Compound	Space group	experimental value	Method	Remark	Result
La$_2$AlInO$_6$	R-3	-	r2SCAN+D4	-	average ε$_∞$ 4.420; mean long-wavelength refractive index 2.102; birefringence n$_∥$ − n$_⊥$ relative to the optic axis -0.075
CdSnO$_3$	R3c	-	GGA-PBEsol	doubtful	average ε$_∞$ 5.304; Tr(κ$_L$)/3 at 300 K 7.098 W m⁻¹ K⁻¹; lattice thermal conductivity κ$_⊥$ (normal to c) at 300 K 7.243 W m⁻¹ K⁻¹; mean long-wavelength refractive index 2.303
Na$_2$InAlSe$_3$S	P1	-	GGA-PBEsol	-	average ε$_∞$ 5.029; mean long-wavelength refractive index 2.243
SnS$_2$	I-42d	SnS2 (CdI2 type, P-3m1): refractive index = 2.72 (single crystal, at 2100 nm, in the basal plane, 300 K, reflectivity), size of the birefringence = 0.69 (single crystal, at 690 nm); SnS2 (P-3m1): electronic permittivity = 7.6 (in the basal plane)	GGA-PBEsol	-	average ε$_∞$ 5.917; mean long-wavelength refractive index 2.433; birefringence n$_∥$ − n$_⊥$ relative to the optic axis 0.103
Cs$_2$CaI$_2$Cl$_2$	I4/mmm	-	r²SCAN	-	average ε$_∞$ 2.582; mean long-wavelength refractive index 1.607; birefringence n$_∥$ − n$_⊥$ relative to the optic axis -0.053
GeZr2O6	Cm	-	BLYP	-	average ε$_∞$ 4.574; mean long-wavelength refractive index 2.139
SnGe3O8	Immm	-	r²SCAN	-	average ε$_∞$ 4.094; mean long-wavelength refractive index 2.023
Sc2AsPO6	R3m	-	r²SCAN	-	average ε$_∞$ 3.643; mean long-wavelength refractive index 1.909; birefringence n$_∥$ − n$_⊥$ relative to the optic axis -0.126